Computed values

formula & space group & case & method & calculated band gap [eV] & experimental value \\
\hline
ordered In0.8Al0.2P0.6As0.4 & #160 & - & DFT-PBE & 0.76 & - \\
rock-salt lead sulfide(001) surface & - & 17.5 Å thick layer & DFT (LDA) & 0.79 & bulk PbS (cubic, Fm-3m): band gap 0.41 eV (298 K) \\
gallium aluminum antimonide (Ga2AlSb3) & #156 & (11-20) surface plane, 8.6 Å thick layer & DFT-r2SCAN & 0.81 & - \\
platinum digermanide (PtGe2) & #58 & (010) surface plane, 9.3 Å thick layer & DFT (LDA) & 0.00 & bulk PtGe2 (Pnnm): band gap 0 eV (metallic, no gap) \\
indium(I) iodide (InI) & #63 & - & PBE0@PBE & 2.28 & - \\
R-niobium pentoxide(110) surface & - & 11.0 Å thick layer & DFT-PBEsol & 2.43 & bulk Nb2O5 (amorphous): band gap 3.4 eV \\
ordered Zr0.5Ti0.5O2 & #26 & - & DFT-PBEsol & 2.76 & Zr0.5Ti0.5O2 (alloy, Pbcn): band gap 3.65 eV (diffuse reflectance at room temperature) \\
ZnGeSn2O6 & #146 & - & r2SCAN0 & 2.86 & - \\
zinc lead oxide (ZnPbO2) & - & two-dimensional (2D) nanosheet & AM05 & 2.08 & - \\
Al2InGa3AsN5 & #143 & - & AM05 & 1.43 & - \\
tantalum pentoxide (Ta2O5) & #65 & (010) surface plane, 6.6 Å thick layer & PBE0@PBE & 4.41 & bulk Ta2O5 (phase not stated): band gap 3.9 eV \\
B2 ScCd & Pm-3m & (110) surface, 14.8 Å film & DFT-PBE & 0.00 & - \\